[DFT-PBE] full-Heusler Co2TiGa: atomic volume = 12.4 A^3/atom; vs measured: volume = 12.47 Å³/atom (diffraction)
[DFT (LDA)] Li2SO4·H2O (P2_1): atomic volume = 9.6 A^3/atom; vs measured: volume = 10.33 Å³/atom (diffraction)
[revPBE] Pd2In3 (P-3m1): atomic volume = 21.2 A^3/atom
[r²SCAN+rVV10] rocksalt SrS (Fm-3m): calculated band gap = 2.85 eV; vs measured: band gap = 4.1 eV
[RPBE] Tl3AsSe3 (R3m) (remark: it relaxed far from the starting structure): elastic stiffness coefficient c33 = 1.7 GPa, elastic stiffness coefficient c44 = 0.6 GPa, elastic stiffness coefficient c66 = 1.8 GPa; vs measured: C33 = 37.2 GPa (acoustic velocity), C44 = 8.15 GPa (acoustic velocity)
[vdW-DF3-opt2] CdCl2-type MnCl2: a-axis lattice constant = 3.641 angstrom, lattice parameter c = 17.345 angstrom; vs measured: a = 3.686 Å (CdCl2 type)
[PBE+D3] EuSe2 (I4/mcm): ΔHf = -1.43 eV atom⁻¹
[MS2] FeSi-type CoSi: polycrystalline shear modulus G = 125 GPa, effective isotropic Young modulus Y = 321 GPa, aggregate Poisson's ratio = 0.282, elastic stiffness coefficient c11 = 412 GPa, elastic stiffness coefficient c12 = 161 GPa, elastic stiffness coefficient c13 = 161 GPa; vs measured: C11 = 354.3 GPa (single crystal, 6.5 K, sound velocities), C12 = 131.3 GPa (single crystal, 300 K)
[r²SCANh] MgTe2O5 (Pbcn): calculated smallest direct gap = 3.38 eV
[HSE06+D3] CePO4 (P21/c): elastic stiffness coefficient c33 = 201 GPa, elastic stiffness coefficient c44 = 54.3 GPa, elastic stiffness coefficient c66 = 49.1 GPa
[r²SCAN0] Ba2ZnWO6 (Fm-3m): ion-clamped dielectric constant = 4.13
[optB88-vdW] Pb2NbO2(SeO3)2Cl (P2_1): atomic volume = 16.6 A^3/atom; vs measured: volume = 16.40 Å³/atom (293 K, diffraction)
[r²SCAN0] CsCl-type HfRh: total magnetic moment per atom = 0.41 Bohr magnetons per atom
[hybrid DFT (HSE06)] brownmillerite Ca2Fe2O5: calculated band gap = 3.29 eV
[B3LYP] CsVO3 (Pbcm), on the r2SCAN structure (remark: it relaxed far from the starting structure): calculated smallest direct gap = 5.01 eV
[revTPSS] perovskite KMgF3: incompressibility = 69 GPa; vs measured: bulk modulus = 75.1 GPa (adiabatic)
[rev-vdW-DF2] rock-salt SnTe (Fm-3m): a-axis lattice constant = 6.375 angstrom; vs measured: a = 6.313 Å (fcc, 298 K)
[r²SCAN+D3] spinel ZnGa2O4 (Fd-3m): a-axis lattice constant = 8.305 angstrom; vs measured: a = 8.34 Å (H1_1 (spinel type), diffraction)
[revPBE+D3] PrH2 (Fm-3m): a-axis lattice constant = 5.493 angstrom; vs measured: a = 5.517 Å (fcc)
[PBE0] chalcopyrite CuInS2: Debye characteristic temperature = 290 K; vs measured: Debye temperature = 264 K (chalcopyrite)
[AM05] Pb7O4(BO3)Br3 (C2/c): a-axis lattice constant = 16.567 angstrom, b = 8.947 angstrom, lattice parameter c = 21.673 angstrom, β = 97.91 deg
[DFT-PBE] NH4Cl phase III: atomic volume = 9.8 A^3/atom
[PBE+D3] B1 AgCl (remark: of the electrons alone, at long wavelengths): n = 2.27, birefringence magnitude = 0.000; vs measured: refractive index = 2.071 (cubic, 293 K)
[DFT (r2SCAN)] cubic Laves phase ZrMo2: a-axis lattice constant = 7.597 angstrom; vs measured: a = 7.581 Å (MgCu2 type)